DFT results

When Y3MnAl3SiGe [P-6] (spins ferromagnetic) is calculated with HISS, the calculated band gap is 0.00 eV. When PbZnSTe [I-4m2, #119] (in the PbCdSTe lattice) is calculated with r2SCAN, the calculated band gap is 0.00 eV. When CsBaP [F-43m, #216] is calculated with HSE06, the calculated band gap is 1.52 eV. We ran HSE06 on Sc2TiN3 [I4/mmm, #139] and found that its calculated band gap is 0.00 eV. We ran HSE06 on PtSnSe3 [P-1, #2] (C2/m ordering) and found that its calculated band gap is 1.58 eV. When Lu2AsTe [P-3m1, #164] is calculated with HISS+SOC, the calculated band gap is 0.00 eV. When LaPdAl [C2/m, #12] is calculated with HSE06, the calculated band gap is 0.00 eV. When KBe2F5 [C2, #5] (-0.5% axial strain in the [001] direction) is calculated with mBJ, the calculated band gap is 12.35 eV. We ran HISS+SOC on CAtN [R3m] (on the lattice of CIN) and found that its calculated band gap is 4.54 eV. When oxygen [Pnnm, #58] is calculated with HSE06+D3(BJ), the calculated band gap is 6.07 eV. When PbTi2SnO6 [Fm-3m, #225] (at a pressure of 4 GPa) is calculated with TASK, the calculated band gap is 1.80 eV. When TiSn3SSe7 [P3m1, #156] (at a pressure of 4 GPa) is calculated with SCAN+rVV10 (remark: doubtful: the gap is so narrow that the bands may be crossed or inverted), the calculated band gap is 0.09 eV. When germanium(IV) sulfide [P42/nmc, #137] (at a pressure of 4 GPa) is calculated with r2SCAN50, the calculated band gap is 5.19 eV. In experiments on GeS2 (amorphous) at ambient pressure, the optical gap is 3.07 eV. When Hf2Zr2S5Se3 [Pm, #6] (+3% [100]/[010] shear strain) is calculated with rev-vdW-DF2, the calculated band gap is 0.30 eV. When ErB2C [Pmma, #51] is calculated with HISS, the calculated band gap is 0.00 eV. We ran HSE06 on Sr2La2ZnW2O12 [R-3, #148] and found that its calculated band gap is 4.77 eV. We ran WC on stannic oxide [Fd-3m, #227] (+4.5% [110]/[001] shear strain) and found that its calculated band gap is 1.80 eV. Experiment gives unstrained SnO2 (rutile, P42/mnm) a band gap of 3.8 eV (powder, UV-vis-NIR diffuse reflectance). We ran HSE06 on In4PAsSb2 [Aem2, #39] (at a pressure of 1.5 GPa) and found that its calculated band gap is 0.49 eV. When Ba2CuNi3P8 [P-4m2, #115] is calculated with AM05, the calculated band gap is 0.00 eV. When Sc6Ru4FeCo [P4/mmm, #123] (+3% axial strain in the [100] direction) is calculated with HSE06, the calculated band gap is 0.00 eV. We ran HSE06 on HfSeCl2 [R3m, #160] and found that its calculated band gap is 2.39 eV. We ran optB88-vdW on HfZr2PtAu2Al3 [Amm2, #38] (-3% isotropic strain within the (001) plane) and found that its calculated band gap is 0.00 eV. When zirconium(IV) molybdate [C2/m, #12] (+1.6% axial strain in the [001] direction) is calculated with r2SCAN, the calculated band gap is 3.32 eV. We ran HSE06+D3(BJ) on C6H2Br2N2O [P212121, #19] (at a pressure of 2 GPa) and found that its calculated band gap is 2.60 eV. We ran PBEsol on mercuric sulfide [P63/mmc, #194] and found that its calculated band gap is 0.00 eV. In experiments on HgS (cinnabar (alpha), P3121), the band gap is 2.1 eV (direct). We ran PBEsol+SOC on InGa3PSb3 [Amm2, #38] (biaxially strained by +3% in the (100) plane, cell otherwise fixed) and found that its calculated band gap is 0.00 eV. When Mg5ZrTa3 [C2/m, #12] (C2/m-ordered, unlike-pair fraction 50%) is calculated with HSE06, the calculated band gap is 0.00 eV. When CsSbTe2 [R3m, #160] (+1.2% [0001]/[11-20] shear strain) is calculated with DD-RSH-CAM, the calculated band gap is 1.07 eV. We ran mBJ on Sn2S3Se [P-1] (-2.4% biaxial strain in the (001) plane) and found that its calculated band gap is 1.35 eV. We ran HSE06 on YAgSSe [P21] and found that its calculated band gap is 1.97 eV. When Cs2TlCl3 [Immm, #71] (in the Cs2TlBr3 lattice) is calculated with CAM-B3LYP, the calculated band gap is 7.90 eV. When Mg2GdAg [I4/mmm, #139] (at a pressure of 1.5 GPa) is calculated with HSE06, the calculated band gap is 0.00 eV.